DFT results

Compound; Space group; Case; experimental value; Functional; Remark; Result
IrPTe; Pmn21; -; -; MACE-MPA-0 (machine-learned potential); -; energy of formation -0.5 eV per atom
rhombohedral chromium dioxide; R3m, rhombohedral; -; -; HSE06+D3(BJ); -; theoretical band gap 0.6 eV
orthorhombic Au-Cu-Zn compound AuCuZn2; Pmmn, orthorhombic; -1.6% biaxial strain in the (001) plane; -; PBEsol; -; lowest optical phonon at the zone centre (negative if imaginary) 63.69 cm⁻¹
tetragonal calcium yttrium iron oxide (Ca2YFe3O8); P4/mmm, tetragonal; -; -; PBEsol; doubtful; volume 11 Å³ per atom
monoclinic V-Re-Mo compound V2Re2Mo3; C2/m, monoclinic; -; -; PBEsol; -; energy of formation -0.1 eV per atom
CuSiP2; I-42d; -; -; optB88-vdW; -; density of states within about 0.2 eV of the Fermi level 0.566 states/eV per atom
SrMg3PbN4; Cm; +3% uniaxial strain along [001]; -; r2SCAN; -; "longest distance from N to its first shell of neighbours 2.490 Å; mean transverse strain -0.479 %"
trigonal sodium manganese fluoride (Na2MnF6); P-31m, trigonal; spins alternating (0001) planes; -; r²SCAN+rVV10; -; net moment 0.0 μB per atom
A-type cerium sesquioxide; -; -4.5% biaxial strain in the (11-20) plane; -; PBEsol; -; net moment 0.4 μB per atom
Pb2NbTaO6; P4/mmm; -; -; rSCAN; -; density of states within about 0.2 eV of the Fermi level 0.416 states/eV per atom
NaCrTe2; R-3m; -; -; PET-OMat-S (machine-learned potential); -; lowest optical phonon at the zone centre (negative if imaginary) -68.43 cm⁻¹
monoclinic Mg2CaSrLi2Si2N6; C2, monoclinic; -; -; PBEsol; -; volume 12 Å³ per atom
hydrogen bromide phase III; -; -2.4% biaxial strain in the (001) plane; -; r²SCAN+D3(BJ); -; "hole mass (harmonic mean over directions) 1.138 m_e; energy relative to the unstrained cell 1.229 meV/atom; mean in-plane stress, positive in tension -0.324 GPa"
monoclinic Mg6Te5Se; C2/m, monoclinic; +1.2% shear strain between [001] and [010]; -; r²SCAN-L; doubtful; hole mass (harmonic mean over directions) 0.407 m_e
monoclinic Cd3S2Te; Cm, monoclinic; Imm2 order; -; HSE06; -; volume 28 Å³ per atom
Zn3BeN2O; P4/mmm; -; -; HSE06; -; bulk modulus 155 GPa
hexagonal AlMo4GeC2; P-6m2, hexagonal; -; -; r2SCAN; -; "density 7.936 g/cm³; mean distance to the nearest neighbour 2.272 Å; lattice constant a 3.072 Å; lattice constant c 12.99 Å; mean distance from the Mo site to its 3 nearest neighbours 2.120 Å"
corundum-type vanadium(III) oxide; R-3c, rhombohedral; +2% uniaxial strain along [11-20]; -; PBEsol; -; net moment 0.4 μB per atom
monoclinic yttrium scandium aluminum nitride (YSc2AlN4); Cm, monoclinic; -; -; PET-OMat-S (machine-learned potential); -; bulk modulus 167 GPa
Fe3B; Pnma; +1% uniaxial strain along [001]; "Fe3B (Pnma): a = 5.43, b = 6.66, c = 4.45 Å (polycrystal, X-ray and electron diffraction, on the paper's own axes); unstrained Fe3B (tetragonal, I-4): density 7.3 g/cm³"; PBEsol; -; "lattice constant a 5.228 Å; lattice constant b 6.502 Å; lattice constant c 4.363 Å; density 7.987 g/cm³; mean distance to the nearest neighbour 2.045 Å; shortest distance from B to its first shell of neighbours 2.030 Å"
cubic Y-Ru compound YRu; Pm-3m, cubic; -1.5% uniaxial strain along [111]; -; r2SCAN; -; "lattice constant a 3.388 Å; density 8.111 g/cm³; mean distance to the nearest neighbour 2.894 Å; shortest distance from Y to its first shell of neighbours 2.894 Å; longest distance from Y to its first shell of neighbours 2.948 Å; mean transverse strain 0.566 %"
CeS2; P4/nmm; -; CeS2 (phase not stated): formation enthalpy -2.115 eV/atom (298 K); r2SCAN; -; energy of formation -2.0 eV per atom
WCo4Al5; P4/mmm; -; -; r2SCAN; -; elastic Debye temperature 555.0 K
monoclinic cesium sodium lithium bromide (Cs2NaLi2Br5); C2/m, monoclinic; -; -; CAM-B3LYP; -; theoretical band gap 8.7 eV
monoclinic MeCN; P2_1/c, monoclinic; at 1.5 GPa; -; HSE06+D3(BJ); -; theoretical band gap 8.0 eV
4Hb-tantalum diselenide; -; -1.6% uniaxial strain along [11-20]; -; vdW-DF2; -; density of states within about 0.4 eV of the Fermi level 0.575 states/eV per atom
trigonal zinc tin selenide (ZnSnSe); P3m1, trigonal; -; -; OFR2; -; theoretical band gap 0.0 eV
chalcopyrite lithium thioindate; I-42d, tetragonal; -; -; PET-OMat-S (machine-learned potential); -; "shear modulus (Hill average) 17.40 GPa; Young's modulus (Hill average) 45.11 GPa; elastic constant C11 49.45 GPa; elastic constant C12 27.36 GPa; elastic constant C13 31.42 GPa; elastic constant C33 54.18 GPa"
tetragonal SnRb2Br2I2; I4/mmm, tetragonal; -; -; HSE06; -; mean electron mass 0.21 electron masses
tetragonal Ti-Ni-Sn-Ga compound Ti2Ni4SnGa; P4/mmm, tetragonal; -; -; HSEsol; doubtful: the k-mesh, or the interpolation on it, may be too coarse; density of states within about 0.2 eV of the Fermi level 0.564 states/eV per atom
Ir3Rh3Pt2Al8; Fmm2; Fmm2 order with 43% unlike pairs; -; HSE06; -; theoretical band gap 0.0 eV
tetragonal Sr-Al-La compound Sr4Al5La; P4/mmm, tetragonal; -; -; MACE-MPA-0 (machine-learned potential); without LO-TO splitting; top optical phonon 183 cm⁻¹